| Compound | Symmetry | System | Method | Remark | Result | measured |
|---|---|---|---|---|---|---|
| MoSiC2 | P-4m2 | at 7.5 GPa | GGA-PBEsol | - | DOS within ~0.2 eV of E$_F$ 0.668 states/eV per atom; avg. Fermi velocity v$_F$ 3.951 10⁵ m/s | - |
| CH2N4 | P1 | - | PET-OMat-S+D3(BJ) (machine-learned potential) | - | atomic volume 10.7 Å3/atom | - |
| Cl$_6$RaSn | No. 148 | - | r2SCANh | - | calculated band gap E$_g$ 4.01 eV | - |
| Al$_5$CuIrTi | No. 156 | (0001) in-plane biaxial strain of +3%, no out-of-plane cell relaxation | LDA | - | calculated band gap E$_g$ 0.00 eV | - |
| tetrataenite (FeNi) | - | uniaxial strain ε = -1.5% along [100] | GGA-PBEsol | not the ground state | atomic volume 10.5 Å3/atom | unstrained FeNi (P4/mmm): volume 11.49 Å³/atom (diffraction) |
| BiSbSc$_2$Se$_6$ | No. 8 | - | rVV10 | - | atomic volume 26.8 Å3/atom | - |
| silicon diselenide | No. 164 | - | HSE06+D3(BJ) | doubtful: it includes the strain energy of another functional's geometry | formation energy per atom -0.39 eV per atom | SiSe2 (Ibam): formation enthalpy -180 kJ/mol, or -0.61 eV/atom (298 K, thermochemical tables) |
| C$_{28}$H$_{18}$N$_2$O$_2$ | No. 14 | P = 6 GPa | optPBE-vdW | - | atomic volume 7.8 Å3/atom | C28H18N2O2 (P21/c) at ambient pressure: volume 9.75 Å³/atom (296 K, diffraction) |
| GeNi$_4$TiZn$_2$ | No. 71 | - | TM | doubtful: it includes the strain energy of another functional's geometry | formation energy per atom -0.36 eV per atom | - |
| CoFe$_7$ | No. 47 | in the Fe$_7$Pt lattice | r²SCAN | - | DOS within ~0.2 eV of E$_F$ 0.664 states/eV per atom; spin polarization near E$_F$ -61.24 %; largest local spin magnetic moment μ$_{spin}$ 2.956 μ_B; element-resolved orbital moment for the most magnetic element 0.049 μ_B | - |
| CSi$_9$Sn$_4$ | No. 8 | uniaxial strain ε = +1.6% along [001] | HSE | - | atomic volume 21.8 Å3/atom | - |
| ordered Cd$_{0.4}$Hg$_{0.6}$Te$_{0.1}$S$_{0.3}$Se$_{0.6}$ | No. 6 | - | B1WC | doubtful | calculated lowest direct bandgap 0.307 eV | - |
| Ag$_2$Pb$_3$ | No. 194 | - | PET-OMAD-S (machine-learned potential) | - | bulk modulus 51 GPa | - |
| AlCu$_5$Zn$_2$ | No. 139 | - | r2SCAN+SOC | - | formation energy per atom -0.15 eV per atom | - |
| UAsSe | I4/mmm | - | GGA-PBEsol | - | ρ 10.42 g/cm^3; avg. NN distance r$_{NN}$ 2.860 Å; lattice constant a 3.939 Å; unit-cell edge length c 16.10 Å; avg. NN distance at the Se site (5 neighbors) 2.906 Å | UAsSe (PbFCl type, P4/nmm): density 9.831 g/cm³ (X-ray diffraction) |
| Hf3Ta3Si4 | Amm2 | - | HSE | - | DOS within ~0.2 eV of E$_F$ 0.236 states/eV per atom | - |
| K$_3$NaS$_2$Se$_2$Zr | No. 35 | - | vdW-DF-cx | - | CBM effective mass 0.69 m_e | - |
| titanium dioxide | No. 88 | in the NbO$_2$ lattice | r2SCAN+D3(BJ) | - | hole conductivity effective mass (directional harmonic mean) 2.069 m_e | unstrained TiO2 (anatase, I41/amd): hole mass 0.8 m_e |
| MgO$_{10}$P$_2$V$_2$ | No. 12 | uniaxial strain ε = +1% along [010] | PET-OMat-S (machine-learned potential) | - | atomic volume 12.3 Å3/atom | - |
| Br$_2$GeI | No. 12 | P = 3 GPa | LDA | - | CBM effective mass 0.63 m_e | - |
| Al$_2$CoO$_6$Sr$_2$ | No. 12 | - | PET-OMat-S (machine-learned potential) | - | atomic volume 13.8 Å3/atom | - |
| SbTa$_5$ | No. 65 | - | r²SCAN | - | formation energy per atom -0.06 eV per atom | - |
| BiCsHIn | No. 156 | - | r²SCAN | - | atomic volume 33.7 Å3/atom | - |
| BaO$_{12}$S$_4$Sc$_2$ | No. 2 | in the BaSc$_2$Se$_4$O$_{12}$ lattice | HSEsol | - | calculated band gap E$_g$ 5.04 eV | - |
| C6H8B2Te4 | P-1 | at 2 GPa | r2SCAN+D3(BJ) | - | atomic volume 14.2 Å3/atom | - |
| Cu$_3$S$_3$TeV | No. 160 | - | GGA-PBEsol | - | lattice constant a 7.854 Å; unit-cell edge length c 9.014 Å; ρ 4.814 g/cm^3; avg. NN distance r$_{NN}$ 2.264 Å | - |
| AuSnBi | I4mm | - | rev-vdW-DF2 | - | atomic volume 25.2 Å3/atom | - |
| Co$_4$PtTi$_5$ | No. 123 | - | optB86b-vdW | - | DOS within ~0.2 eV of E$_F$ 1.270 states/eV per atom; spin polarization near E$_F$ 4.18 %; largest local spin magnetic moment μ$_{spin}$ 0.507 μ_B | - |
| HgZr$_4$ | No. 12 | - | LDA | - | calculated band gap E$_g$ 0.00 eV | - |
| Rh$_5$Ta | No. 65 | - | r²SCAN | - | DOS within ~0.2 eV of E$_F$ 0.746 states/eV per atom | - |
| Ge$_2$IrNiSi$_2$Zr$_4$ | No. 8 | - | r²SCAN | - | DOS within ~0.2 eV of E$_F$ 0.474 states/eV per atom | - |
| alpha-oxygen | No. 12 | relaxed from C2/c | LDA | doubtful: it includes the strain energy of another functional's geometry | energy per atom referenced to the C2/m structure -5.76 meV atom⁻¹ | - |